According to DFT-PBE, tetragonal GaInNSb in P4/mmm has a density of electronic states g(E) within roughly 0.2 eV on either side of the Fermi level of 0.577 states/eV per atom and a ⟨vF⟩ of 6.556 10⁵ m/s.
At the DFT-PBE level, tetragonal AgTi2 in I4/mmm (under 1.5 GPa) (remark: doubtful: the average over energy may be far from the value at the Fermi level itself, and can even change the other way) shows a density of electronic states g(E) within roughly 0.2 eV on either side of the Fermi level of 0.734 states/eV per atom.
At the DFT (r2SCAN) level, chalcopyrite As2MgSi shows a volume of 23.4 Å^3/atom.
According to MACE-MPA-0 (machine-learned potential), rutile O2V in P4_2/mnm (remark: doubtful: it relaxed to a cell whose proportions differ from the given one's by over 8%) has a volume of 10.3 Å^3/atom. Measurements on it find a volume of 9.77 Å³/atom (diffraction).